orthorhombic BeZnSi2O6 (Ibam, no. 72); r²SCAN; volume: 12.2 Å³/atom
tetragonal Zn2AuTi2 (P4/mbm, no. 127); r²SCAN; volume: 15.8 Å³/atom
monoclinic MgTeCl6 (C2/m, no. 12); r2SCAN+rVV10; volume: 25.5 Å³/atom
cubic uranium(IV) oxysulfide (UOS) (P213, no. 198); r²SCAN; volume: 18.7 Å³/atom; vs experimental value: UOS (P4/nmm): volume = 16.48 Å³/atom (diffraction)
monoclinic Nb4TiBa3O15 (Pc, no. 7); r²SCAN; volume: 13.9 Å³/atom
hexagonal Cu2Rh3Y (P6/mmm, no. 191); r²SCAN; volume: 15.8 Å³/atom
CaAgScS3 (Cmcm); r²SCAN; volume: 20.4 Å³/atom
orthorhombic Cu5PdSi2 (Immm, no. 71); r²SCAN; volume: 12.2 Å³/atom